First-principles data

Crystal	Symmetry	Case	Functional	Remark	Result	experimental value
Cs₂ZnGe₃S₈	No. 14	r2SCAN+rVV10 optimized structure	mTASK	it relaxed far from the starting structure	calculated smallest valence-to-conduction band separation at the same k-point 3.49 eV	-
Eu₂ZnGe₂OS₆	No. 113	-	AM05	-	spin magnetic moment of Eu 6.69 Bohr magnetons	-
Mg₁₀Si₃O₁₄(OH)₄	No. 34	-	r2SCAN+D3	-	rigidity modulus μ of the isotropic aggregate 103 GPa; isotropic Young's modulus 254 GPa; polycrystalline Poisson's ratio ν 0.230; elastic stiffness c11 291 GPa; elastic stiffness c12 72.4 GPa; elastic stiffness c13 96.9 GPa	Mg10Si3O14(OH)4 (superhydrous B, Pnnm): shear modulus 96.99 GPa (Hill average of single-crystal elastic constants), Poisson's ratio 0.24 (Hill average of single-crystal elastic constants)
Cs₂W₃O₉(TeO₃)	No. 173	-	B3LYP, Reuss's bound, as under hydrostatic pressure	-	bulk elastic modulus 36 GPa	-
perovskite KTaO₃	-	-	RPBE	-	rigidity modulus μ of the isotropic aggregate 118 GPa; isotropic Young's modulus 289 GPa; polycrystalline Poisson's ratio ν 0.225; elastic stiffness c11 384 GPa; elastic stiffness c12 71.3 GPa; elastic stiffness c13 71.3 GPa	shear modulus 124 GPa, Young's modulus 316 GPa, Poisson's ratio 0.27, C11 393.6 GPa, C12 103 GPa (cubic, single crystal, 298 K)
fluorite EuF₂	-	-	r2SCAN+D3	-	TO phonon wavenumber at the Brillouin zone centre 191 1/cm	zone-centre TO phonon 194 cm⁻¹ (fluorite, 298 K)
BiTeCl	P63mc	-	revPBE	it relaxed far from the starting structure	V/N 45.6 Å^3/atom	-
cubic NaClO₃	-	-	PBE	-	V/N 15.1 Å^3/atom	volume 14.24 Å³/atom (diffraction)
LaCuOSe	No. 129	-	r2SCAN+rVV10	-	cohesive energy 5.73 eV/atom	-
Hf₃Ge₂	No. 127	-	vdW-DF-cx	-	V/N 18.4 Å^3/atom	-
orthorhombic BeSiN₂	-	-	OFR2	-	bulk elastic modulus 224 GPa	-
K₃SmAs₂S₈	No. 15	r2SCAN+rVV10 optimized structure	G₀W₀@PBE	4f levels left out	calculated band gap 3.28 eV	band gap 2.2 eV (UV/vis/NIR spectroscopy)
K₃Mo₁₀O₃₀	No. 12	-	revPBE+D3	-	E_form -1.88 eV/atom	-
full-Heusler Co₂FeSi	-	-	HSE06+D3	-	net spin moment 1.50 μB per atom	saturation moment per atom 1.468 μB
Zr2Co	I4/mcm	-	PBEsol	-	E_form -0.28 eV/atom	formation enthalpy -79.3 kJ/mol (by direct synthesis calorimetry)
NaCl-type CeS	-	-	r2SCAN0	-	spin magnetic moment of Ce 1.05 Bohr magnetons	ordered moment 0.57 μB (for Ce)
CeCu₂Si₂	No. 139	-	r2SCAN+D4	-	rigidity modulus μ of the isotropic aggregate 80.2 GPa; isotropic Young's modulus 196 GPa; polycrystalline Poisson's ratio ν 0.222; elastic stiffness c11 222 GPa; elastic stiffness c12 48.8 GPa; elastic stiffness c13 77.8 GPa	-
Ru₂VGe	No. 225	-	PBEsol	-	E_form -0.37 eV/atom	-
Tl₂SeO₄	No. 62	-	PBE+D3	D3 may have made this false	unit cell dimension a 8.237 Å; unit-cell parameter b 6.229 Å; unit-cell parameter c 11.304 Å	a = 7.939, b = 6.084, c = 10.965 Å (diffraction, on the paper's own axes)
rock-salt MnO	Fm-3m	on the r2SCAN+U structure	PBE0	-	calculated smallest valence-to-conduction band separation at the same k-point 4.30 eV	-
MgBr₂	No. 164	-	PBE	-	E_form -1.51 eV/atom	formation enthalpy -524.3 kJ/mol (hexagonal, 298 K)
C15 ZrMo2	Fd-3m	-	r2SCAN	-	E_form -0.13 eV/atom	formation enthalpy -17.4 kJ/mol (powder, high-temperature direct synthesis calorimetry)
A15 Zr₃Au	-	-	revPBE+D3	-	V/N 19.9 Å^3/atom	volume 20.64 Å³/atom (diffraction)
copper metaborate CuB₂O₄	-	-	revPBE+D3	-	E_form -1.76 eV/atom	-
ZnMn2O4	I41/amd	-	rev-vdW-DF2	-	E_form -1.75 eV/atom	formation enthalpy -1337 kJ/mol (hetaerolite, 298.15 K)
CeSn₃	No. 221	-	revPBE+D3	-	unit cell dimension a 4.629 Å	a = 4.721 Å
hexagonal YAlO₃	-	at the r2SCAN geometry	HSE06	-	calculated band gap 5.34 eV	-
rocksalt RbCl	No. 225	-	PBE+D3	-	elastic stiffness c33 39.7 GPa; elastic stiffness c44 4.6 GPa; elastic stiffness c66 4.6 GPa	C44 4.7 GPa (cubic, 298 K)
CsTi3Bi5	P6/mmm	-	AM05	-	bulk elastic modulus 23 GPa	-
AlB2-type YSi₂	-	-	PBE+D3	-	V/N 18.4 Å^3/atom	volume 17.71 Å³/atom (diffraction)
klockmannite CuSe	No. 194	at the r2SCAN geometry	HSE06 with spin-orbit coupling	-	calculated band gap 0.00 eV	-
α-SrTa₂O₆	-	-	HSE06	-	E_form -3.13 eV/atom	-